Calculated properties

Compound & Space group & System & Functional & Result & lab value \\
\hline
monoclinic As3Ga2In4P3 & #6 & - & r2SCAN meta-GGA & unit-cell parameter a 7.184 Å; lattice constant b 4.139 Å; unit-cell parameter c 10.16 Å & - \\
triclinic Bi2Sb4Se3Te6 & #1 & sulfur at the selenium position (S_Se) (next to 1 Bi and 5 Sb), site fraction 1/6 & r2SCAN+D3(BJ) & unit-cell parameter a 4.221 Å; lattice constant b 10.48 Å; unit-cell parameter c 11.19 Å; average distance from the impurity site to the 6 nearest atoms 2.976 Å; ΔV/V (per-atom volumes) -0.558 % & - \\
6R-S2Ta & #160 & silicon at the sulfur position (Si_S) (site 3 of 4), site fraction 1/16 & r2SCAN+D3(BJ) & unit-cell parameter a 3.334 Å; unit-cell parameter c 35.46 Å; average distance from the impurity site to the 3 nearest atoms 2.593 Å; ΔV/V (per-atom volumes) -1.249 % & - \\
tetragonal CrZnZr2 & #123 & iron at the chromium position (Fe_Cr), site fraction 1/8 & r2SCAN meta-GGA & unit-cell parameter a 3.293 Å; unit-cell parameter c 6.803 Å; ΔV/V (per-atom volumes) 4.089 % & - \\
rhombohedral PdPt2Sb2 & #166 & gallium at the antimony position (Ga_Sb), site fraction 1/14 & r2SCAN meta-GGA & unit-cell parameter a 4.004 Å; unit-cell parameter c 21.36 Å; average distance from the impurity site to the 6 nearest atoms 2.592 Å; ΔV/V (per-atom volumes) -0.947 % & - \\
TaWB & P4/mbm & - & r2SCAN meta-GGA & unit-cell parameter a 5.648 Å; unit-cell parameter c 4.858 Å; density ρ 16.10 g/cm3; nearest-neighbor distance averaged over all atoms 2.304 Å; average distance from Ta to its 15 nearest neighbors 2.835 Å & - \\
monoclinic B2GaP3 & #8 & arsenic at the phosphorus position (As_P) (site 2 of 6), site fraction 1/12 & r2SCAN meta-GGA & unit-cell parameter a 17.88 Å; lattice constant b 3.407 Å; unit-cell parameter c 5.725 Å; average distance from the impurity site to the 4 nearest atoms 2.162 Å; ΔV/V (per-atom volumes) 1.188 % & - \\
hexagonal CuSiSm & #194 & arsenic at the silicon position (As_Si), site fraction 1/8 & GGA-PBEsol & unit-cell parameter a 4.102 Å; unit-cell parameter c 8.080 Å; average distance from the impurity site to the 3 nearest atoms 2.417 Å; ΔV/V (per-atom volumes) -0.061 % & - \\
trigonal FeRu17Sc12Sn6 & #162 & - & r2SCAN meta-GGA & unit-cell parameter a 7.896 Å; unit-cell parameter c 10.84 Å & - \\
orthorhombic CaMg5Pt6 & #65 & lead at the magnesium position (Pb_Mg) (site 2 of 3), site fraction 1/15 & r2SCAN meta-GGA & unit-cell parameter a 4.263 Å; lattice constant b 12.80 Å; unit-cell parameter c 7.255 Å; average distance from the impurity site to the 12 nearest atoms 2.948 Å; ΔV/V (per-atom volumes) 1.383 % & - \\
trigonal Ga5La3O14Sn & #150 & - & r2SCAN meta-GGA & unit-cell parameter a 8.281 Å; unit-cell parameter c 5.167 Å & a = 8.251, c = 5.146 Å (diffraction) \\
tetragonal La2OY2 & #123 & gadolinium at the yttrium position (Gd_Y) (14-fold site), site fraction 1/12 & GGA-PBEsol & unit-cell parameter a 5.232 Å; unit-cell parameter c 4.644 Å; average distance from the impurity site to the 2 nearest atoms 2.357 Å; ΔV/V (per-atom volumes) 0.031 % & - \\